{"formula": "Na2InBiI6 (sodium indium bismuth iodide)", "sg": "R3", "case": "(0001) in-plane biaxial strain of +1%", "xc": "HSE", "lattice constant a [Å]": 8.199, "lattice constant c [Å]": 22.21, "density [g/cm³]": 4.358, "mean distance to the nearest neighbour [Å]": 3.158, "shortest distance from In to its first shell of neighbours [Å]": 3.430, "longest distance from In to its first shell of neighbours [Å]": 3.499}
{"formula": "inverse Heusler Fe2CoGe", "case": "(110) in-plane biaxial strain of -2%", "xc": "WC", "net magnetic moment [μB/atom]": 1.24, "measured": "unstrained Fe2CoGe (F-43m): saturation moment per atom 1.35 μB (polycrystal, 5 K, SQUID magnetometry at 5 T)"}
{"formula": "Cu4As6N12O", "sg": "I-43m", "case": "P = 6 GPa", "xc": "r²SCAN", "remark": "doubtful: the average over energy may be far from the value at the Fermi level itself, and can even change the other way", "density of states within about 0.4 eV of the Fermi level [states/eV per atom]": 0.465, "spin polarisation near the Fermi level [%]": -58.79}
{"formula": "Mn6NiAs2 (manganese nickel arsenide)", "sg": "P-62m", "xc": "SevenNet-l3i5 (machine-learned potential)", "bulk modulus [GPa]": 152}